β1-AlCu₃, under uniaxial strain of +2% in the [001] direction by AM05 => volume 12.0 Å3/atom
Pt5Al in P-62m by PET-OMat-S (machine-learned potential) => volume 15.4 Å3/atom
CdGePAs in R3m, rhombohedral by r2SCAN => volume 24.5 Å3/atom
GaSbNAs in Pmn21 by PBEsol => volume 19.5 Å3/atom
Ti2Ru in I4/mmm by PBEsol => volume 14.8 Å3/atom
ZrTa2N in P4/nmm by PET-OMAD-S (machine-learned potential) => volume 15.0 Å3/atom
AuCa₂ in Cmce, orthorhombic, under uniaxial strain of -1% in the [100] direction by PBEsol => volume 32.7 Å3/atom
GaBP₂ in P4̄m2, tetragonal, (110)-plane biaxial strain: +2.4% by PET-OMat-S (machine-learned potential) => volume 16.3 Å3/atom
Cu₂Pt₃ in R3̄m, rhombohedral, P = 16 GPa by HSE06 => volume 13.2 Å3/atom
SnNiSc in F4̄3m, cubic by HSE06 => volume 19.2 Å3/atom [experiment: SnNiSc (Pnma): volume = 18.03 Å³/atom (diffraction)]
Hg₂Te₂Se₃S in Cm, monoclinic by r²SCAN+D3(BJ) => volume 26.9 Å3/atom
Mg₃CaO₂S₂ in C2, monoclinic by r²SCAN+rVV10 => volume 16.6 Å3/atom